orthorhombic Cu2HgZrSe2Te2 in Fmm2, +1% biaxial strain in the (100) plane / hybrid DFT (HSE06) / volume: 27.9 Å3/atom
WPd2 in Immm, +3% biaxial strain in the (001) plane / DFT (r2SCAN) / volume: 15.4 Å3/atom
orthorhombic TiZnNi6 in Cmmm / SevenNet-0 (machine-learned potential) / volume: 11.5 Å3/atom
trigonal CaMg5Sb4 in P-3m1 / rSCAN / volume: 27.4 Å3/atom
rhombohedral Hf2GaC in R-3m, -1.5% uniaxial strain along [11-20] / hybrid DFT (HSE06) / volume: 16.1 Å3/atom
zinc-blende GaN in F-43m / DFT (PBEsol) / volume: 11.4 Å3/atom; vs experiment: GaN (P63mc): volume = 11.52 Å³/atom (diffraction)
tetragonal NbPt4 in I4/m / DFT (PBEsol) / volume: 15.3 Å3/atom
tetragonal CaLa2Ga3 in P4/mmm, -1.2% uniaxial strain along [001] / DFT (PBEsol) / volume: 24.8 Å3/atom
orthorhombic AuSn2 in Pnnm, +4.5% biaxial strain in the (010) plane / DFT (PBEsol) / volume: 25.5 Å3/atom; vs experiment: unstrained AuSn2 (Pbca): volume = 23.88 Å³/atom (diffraction)
tetragonal LaCuN in P4/nmm / HISS / volume: 17.3 Å3/atom
In5NP2As2 in R3m, at 4 GPa / HSEsol / volume: 22.8 Å3/atom
α-titanium, -1.2% biaxial strain in the (10-10) plane / DFT (PBEsol) / volume: 16.5 Å3/atom; vs experiment: unstrained Ti (P63/mmc): volume = 17.64 Å³/atom (diffraction)
In4Al2PSb5 in P3m1 / r2SCAN+SOC / volume: 31.6 Å3/atom
trigonal Ag2Al7 in P-31m / DFT (PBEsol) / volume: 16.3 Å3/atom
orthorhombic SrMg in Pmma / hybrid DFT (HSE06) / volume: 37.3 Å3/atom
ε-bismuth oxide / DFT (PBEsol) / volume: 17.6 Å3/atom; vs experiment: volume = 17.62 Å³/atom (293 K, diffraction)
tetragonal HfZr2PbO8 in I-42m / AM05 / volume: 11.5 Å3/atom
InTe in Immm / PET-OMAD-S (machine-learned potential) / volume: 29.0 Å3/atom; vs experiment: InTe (Fm-3m): volume = 29.22 Å³/atom (diffraction)
monoclinic Ba2AuIn3 in Cm, +3% biaxial strain in the (001) plane / DFT (PBEsol) / volume: 30.6 Å3/atom
Ba2CaNbO6 in C2/m / hybrid DFT (HSE06) / volume: 15.3 Å3/atom
tetragonal AsGaO2S in P4mm / hybrid DFT (HSE06) / volume: 14.1 Å3/atom
Y2ScInO in P4/mmm / r2SCAN+D3(BJ)-ATM / volume: 20.2 Å3/atom
tetragonal SnSi7 in P-4m2, +0.5% biaxial strain in the (001) plane / rVV10 / volume: 22.5 Å3/atom
tetragonal Hf2CuAs4 in P-4m2 / MACE-MPA-0 (machine-learned potential) / volume: 18.4 Å3/atom
Mg3ZnCl8 in C2 / DFT (r2SCAN) (remark: doubtful: it relaxed to a cell whose proportions differ from the given one's by over 8%) / volume: 28.1 Å3/atom
tetragonal BaHN in I4mm / PET-OMAD-S (machine-learned potential) / volume: 17.0 Å3/atom
tetragonal Ba5In in P4/mmm, +1.2% biaxial strain in the (100) plane / r2SCAN+SOC / volume: 58.5 Å3/atom
monoclinic CsTlIn2I4 in P2/m, -1% uniaxial strain along [010] / DFT (r2SCAN) / volume: 46.8 Å3/atom
monoclinic Ge2SnSi5 in Cm / DFT (PBEsol) / volume: 23.5 Å3/atom
monoclinic CdZnSi2Sb2P2 in C2 / AM05 / volume: 23.9 Å3/atom
rocksalt nickel oxide / rVV10 (remark: not the ground state) / volume: 9.6 Å3/atom; vs experiment: volume = 9.12 Å³/atom (diffraction)
tetragonal Zr4RhGe in I422 / DFT (PBEsol) / volume: 19.2 Å3/atom